Computed values

Within r2SCAN meta-GGA, SnWO5 (Cc, monoclinic) (ε = -3% along [010], all other strain components zero) is found to have a tension-positive uniaxial stress of -5.987 GPa. Within GGA-PBEsol, V2Se5 (Pmmn, orthorhombic) is found to have a cell volume per atom of 24.8 A^3/atom. Within GGA-PBEsol, Pt2NiCuAl5 (P3m1, trigonal) is found to have a cell volume per atom of 16.2 A^3/atom. ordered Cd0.5Zn0.5S0.5Se0.5 (P3m1, trigonal) (sheared by +1.12% between the [0001] and [11-20] axes) was studied in HSE06@PBE, where its theoretical Eg^dir equals 1.423 eV. In experiments on Cd0.5Zn0.5S0.5Se0.5 (wurtzite, P63mc), the band gap is 2.43 eV (film, 300 K, optical transmission).